Simulation summary

Calculations on SnGe3S4 (space group Pm) (-1% uniaxial strain parallel to [100]) with PBEsol yield a total energy per atom referenced to zero strain of 0.371 meV/atom and a tension-positive uniaxial stress of -0.548 GPa.
With PBEsol, we obtain for Ga6Se7 (space group P21/m) (+1% biaxial strain in the (001) plane) an a of 8.872 angstrom, a b of 3.863 angstrom, a lattice constant c of 16.44 angstrom, a D_calc of 5.814 g/cm3, an avg. NN distance rNN of 2.547 angstrom and a minimum distance from Se to its nearest neighbors of 2.473 angstrom.
Calculations on sellaite (MgF2) (-3.6% equibiaxial strain in (001), other strain components zero) with PET-OMAD-S+D3(BJ) (machine-learned potential) (remark: without LO-TO splitting) yield a highest phonon wavenumber at q = 0 (without LO–TO splitting) of 581 cm-1. Experimentally, unstrained MgF2 (rutile, P42/mnm) has a highest zone-centre phonon of 511.2 cm⁻¹ (single crystal, 300 K, Raman spectroscopy).
With PET-OMAD-S (machine-learned potential), we obtain for TaNO (space group C2/m) (biaxial ε∥ = +3%, (001) plane) a total energy per atom referenced to zero strain of 34.68 meV/atom and an average in-plane stress (tensile positive) of 13.24 GPa.
Calculations on Rh3Pb2S2 (space group R-3m) with MACE-MPA-0 (machine-learned potential) yield a cell volume per atom of 19.4 Å3/atom.
Calculations on a sheet of ZrSe2 (on the lattice of PtSe2) with RPBE yield a VBM depth below vacuum of 5.42 eV.
With r²SCAN, we obtain for Ba2CdOsO6 (space group Fm-3m) (at 3 GPa) a calculated E_gap of 0.00 eV.
With PBE, we obtain for Cs2O (space group R-3m) (+3% uniaxial strain along [1-100]) a lattice constant c of 22.29 angstrom, a D_calc of 3.920 g/cm3, an avg. NN distance rNN of 2.879 angstrom, a minimum distance from O to its nearest neighbors of 2.879 angstrom, a distance from oxygen to the furthest atom in its first coordination sphere of 2.963 angstrom and a mean ε_trans of -0.770 %. When unstrained Cs2O (R-3m) is measured, a = 4.256, c = 18.99 Å (X-ray powder diffraction). When unstrained Cs2O (hexagonal, R-3m) is measured, the density is 4.65 g/cm³ (298 K).
Calculations on L12 TaCo3 with PBEsol (remark: without LO-TO splitting) yield a highest phonon wavenumber at q = 0 (without LO–TO splitting) of 267 cm-1.
Calculations on RuCo3Si8 (space group R-3m) (P = 7.5 GPa) with PET-OMAD-S (machine-learned potential) yield a cell volume per atom of 12.5 Å3/atom.
With r²SCAN, we obtain for BiRuLa2O6 (space group R3) (remark: doubtful: it includes the strain energy of another functional's geometry) a formation energy of -2.36 eV atom⁻¹.
With PBE, we obtain for CeB6 (space group Pm-3m) (-0.5% uniaxial strain parallel to [111]) an a of 4.115 angstrom, a D_calc of 4.886 g/cm3, an avg. NN distance rNN of 1.831 angstrom, a minimum distance from Ce to its nearest neighbors of 3.008 angstrom, a distance from cerium to the furthest atom in its first coordination sphere of 3.028 angstrom and a mean ε_trans of 0.158 %. In experiments on unstrained CeB6 (Pm-3m), a = 4.137 Å (100 K, diffraction) and the density is 4.8 g/cm³ (nominal MB6, borothermal reduction, pycnometry).
With PBE+D3(BJ), we obtain for Al2SeS (space group P3m1) a calculated E_gap of 1.30 eV.
Calculations on HfSi3C4 (space group P3m1) with GFN1-xTB (tight binding) (remark: doubtful) yield a hole effective mass mh* harmonically averaged over directions of 1.683 m_0.
Calculations on HfZrNbN3 (space group Imm2) (biaxial ε∥ = +0.75%, (100) plane) with SevenNet-0 (machine-learned potential) yield a total energy per atom referenced to zero strain of 1.487 meV/atom and an average in-plane stress (tensile positive) of 2.701 GPa.
Calculations on GaAlN2 (space group Cm) (-3.6% equibiaxial strain in (100), other strain components zero) with GLLB-SC yield a calculated E_gap of 4.95 eV.
Calculations on Ti2NbVSi4 (space group Pmmm) with PBE yield a cell volume per atom of 14.5 Å3/atom.
Calculations on HfTiNb2N4 (space group Pmm2) (biaxial ε∥ = +1.5%, (001) plane) with PBEsol yield a cell volume per atom of 10.6 Å3/atom.
Calculations on In2GaAsSb2 (space group Pm) with PET-MAD-S 1.6 (machine-learned potential) yield a formation energy of -0.26 eV atom⁻¹.
Calculations on zinc-blende InSb (space group F-43m) (+2% biaxial strain in the (111) plane) with PET-OMat-S (machine-learned potential) yield a lowest zone-centre optic mode frequency (negative when imaginary) of 154.2 cm-1.
Calculations on BiInO3 (space group R32) with PBE0@PBE yield a calculated Eg (direct) of 3.523 eV.
With optB88-vdW, we obtain for ZnSiO3 (space group Pmn21) (remark: doubtful) a hole effective mass mh* harmonically averaged over directions of 2.629 m_0.
Calculations on Mo6AgS8 Chevrel phase (+1.5% uniaxial strain parallel to [1-100]) with PBE yield a lattice constant c of 10.80 angstrom, a D_calc of 5.597 g/cm3, an avg. NN distance rNN of 2.422 angstrom, a minimum distance from S to its nearest neighbors of 2.399 angstrom, a distance from sulfur to the furthest atom in its first coordination sphere of 2.484 angstrom and a mean ε_trans of -0.421 %. As measured, unstrained Mo6AgS8 (rhombohedral, R-3) has a = 9.32, c = 10.83 Å (hexagonal axes).
Calculations on calcium-ferrite-type CaCo2O4 (+1% uniaxial strain parallel to [100]) with revTPSS yield a calculated E_gap of 0.81 eV.
With PBE, we obtain for HfNb5C5 (space group Cm) a formation energy of -0.76 eV atom⁻¹.
Calculations on Ta7W (space group Im-3m) (biaxial ε∥ = +1.5%, (001) plane) with PBE yield a D(E) averaged from about 0.2 eV below to about 0.2 eV above EF of 1.236 states/eV per atom, a total energy per atom referenced to zero strain of 5.501 meV/atom and an average in-plane stress (tensile positive) of 3.535 GPa.
Calculations on BiTiO3 (space group R3m) with PBE yield a formation energy of -2.00 eV atom⁻¹.
With RPBE, we obtain for RuIr2Ni3Si3 (space group Amm2) a D(E) averaged from about 0.2 eV below to about 0.2 eV above EF of 0.505 states/eV per atom.
With PBE0, we obtain for CdHgS2 (space group P-4m2) (on the lattice of CdHgSe2) a calculated Eg (direct) of 1.420 eV.
Calculations on a sheet of CoSb2Te4 (+0.75% biaxial strain in its plane) with PBE yield an avg. NN distance rNN of 2.857 angstrom, a vertical distance between the top and bottom atoms of 10.38 angstrom, a minimum distance from Sb to its nearest neighbors of 2.971 angstrom and a distance from antimony to the furthest atom in its first coordination sphere of 3.232 angstrom.
With r²SCAN, we obtain for CaGe6N8 (space group Imm2) a cell volume per atom of 13.6 Å3/atom.
With SevenNet-l3i5 (machine-learned potential), we obtain for HfTiO4 (space group P21/c) a ΔE relative to Pc of 14.72 meV/atom.